formula & symmetry & case & theory & mean atomic volume [A^3/atom] & experimental value \\
\hline
beta-GaSe & P63/mmc & -0.75% uniaxial strain along [1-100] & LDA & 23.5 & unstrained GaSe (P63/mmc): volume 24.24 Å³/atom (diffraction) \\
ordered Zn$_{0.4}$Cd$_{0.6}$Te & #119 & - & PET-OMat-S (machine-learned potential) & 33.5 & - \\
Rb4ClBr3 & Pm-3m & +1.2% uniaxial strain along [110] & PBEsol+D3(BJ) & 37.1 & - \\
Mg$_{3}$WAs$_{3}$ & #63 & - & r²SCAN & 20.0 & - \\